r2SCAN meta-GGA run on hexagonal LuIr3B2 [P6/mmm], (0001) surface plane, terminated by LuB2 over 3 Ir finished: vacuum work function = 3.2 eV
r2SCAN meta-GGA run on monoclinic HfO2 [P21/c], C on O's site next to Ca on Hf's site finished: complex binding energy ((C_O-Ca_Hf)^{••} formed from C_O^{••••} + Ca_Hf′′, energy cost of separating the pair) = 2.57 eV, complex binding energy ((C_O-Ca_Hf)^{×} formed from C_O^{••} + Ca_Hf′′, energy cost of separating the pair) = 1.66 eV, complex binding energy ((C_O-Ca_Hf)′ formed from C_O^{•} + Ca_Hf′′, energy cost of separating the pair) = 0.99 eV, complex binding energy ((C_O-Ca_Hf)′′′ formed from C_O′ + Ca_Hf′′, energy cost of separating the pair) = -0.53 eV, complex binding energy ((C_O-Ca_Hf)′′′′ formed from C_O′′ + Ca_Hf′′, energy cost of separating the pair) = -1.60 eV
r2SCAN meta-GGA run on orthorhombic Ag2CdSiS4 [Pmn21] finished: calculated bandgap = 1.5 eV [experimental value: band gap = 2.56 eV (powder, diffuse reflectance)]
r2SCAN meta-GGA run on B13C2 [R-3m], dilute Al solute (remark: it replaces C; with a chemical potential of -0.69 eV for the replaced atom) finished: solution energy referenced to the solute's elemental chemical potential = -0.74 eV
r2SCAN meta-GGA run on cubic GaAl3N4 [P-43m], point defect V_N^{×}, N-rich conditions finished: defect formation enthalpy ΔH_f = 5.7 eV
r2SCAN+rVV10 with HSE06 band edges run on tetragonal Cd3BeTe4 [I-42m], point defect Ni_Cd, Wyck. 2a, frac. coords. 0 0 0 finished: (0/1-) CTL above the VBM = 1.17 eV, (0/1-) CTL below the CBM = 0.90 eV
r2SCAN+rVV10 with HSE06 band edges run on tetragonal HgCd3Te4 [P-4m2], point defect Te_Cd, Wyckoff 2f, x = 0.5, y = 0.5, z = 0.25 (remark: further charges may be stable) finished: ZPL (e⁻ capture at q = +1) = 0.79 eV, Franck–Condon relaxation energy on electron trapping by the +1 charge state = 0.43 eV, average phonon energy for electron capture in charge state +1 = 12 meV, Huang–Rhys factor (lower bound) for electron capture in the +1 charge state = 34.5, classical nonradiative multiphonon (NMP) barrier for electron capture in charge state +1 = 0.08 eV, free-to-bound emission peak (radiative electron capture, initial q = +1) = 0.36 eV
r2SCAN meta-GGA run on SrP2O6 [P21/c], (011) surface, ending in half a plane of O over O, PO, half a plane of O and O finished: surface energy per unit area = 0.6 J/m^2
r2SCAN meta-GGA run on ScRhO3 [P21/c], (010) surface, ending in half a plane of O over Sc2O2, from the bulk band edges finished: ionization potential (IP) = 5.3 eV
r2SCAN meta-GGA run on monoclinic Y6BSe3S2 [C2/m], (131) surface plane, terminated by Y over Y4BSe3S2 finished: vacuum work function = 2.6 eV
r2SCAN with HSE06 band edges run on Al5C3N [P63mc], N on Al's site, site 2b at 1/3 2/3 0.89 (remark: further charges may be stable) finished: unpaired electron number in the q = 0 state = 0.00, unpaired electron number in the q = -1 state = 1, unpaired electron number in the q = -2 state = 2
r2SCAN meta-GGA run on Gd2Si0.25Ge0.75O5 [P21/c], statistically disordered mixed crystal finished: mean separation between nearest-neighbor silicon and oxygen atoms = 1.64 angstrom, mean separation between nearest-neighbor germanium and oxygen atoms = 1.75 angstrom